Formula & Space group & Case & expt. & Functional & Volume [Å3/atom] \\
\hline
trigonal intermetallic MnFe2 & P-3m1, trigonal & +0.75% biaxial strain in the (0001) plane & - & MEAM (force field) & 12.0 \\
tetragonal intermetallic Na4AgTl3 & P-4m2, tetragonal & - & - & DFT-PBE & 26.3 \\
NbSi4C5 & I-4m2 & - & - & GFN1-xTB (tight binding) & 11.8 \\
Al3P2Sb & P3m1 & - & - & DFT-PBEsol & 23.2 \\
hexagonal silica & P6_222, hexagonal & -2.4% biaxial strain in the (10-10) plane & unstrained SiO2 (P6222): volume 13.23 Å³/atom (diffraction) & optB88-vdW & 13.7 \\
In2AlAs3 & P3m1 & - & - & DFT-PBEsol & 26.3 \\
orthorhombic germanium carbide & Pnnm, orthorhombic & - & - & SevenNet-l3i5 (machine-learned potential) & 12.9 \\
trigonal cadmium mercury beryllium telluride CdHgBeTe3 & P3m1, trigonal & -1.5% uniaxial strain along [1-100] & - & DFT-PBE & 31.4 \\
orthorhombic hafnium zirconium vanadium oxide HfZrV2O8 & C222, orthorhombic & - & - & SevenNet-l3i5 (machine-learned potential) & 13.0 \\
β-NiZn & Pm-3m, cubic & - & volume 12.30 Å³/atom (diffraction) & DFT-r2SCAN & 11.6 \\
monoclinic tantalum niobium vanadium oxide TaNb2VO10 & Pm, monoclinic & -2.4% uniaxial strain along [010] & - & DFT-PBE & 13.7 \\
Ni2GeSi & Pmn21 & +2% biaxial strain in the (010) plane & - & DFT-PBEsol & 12.7 \\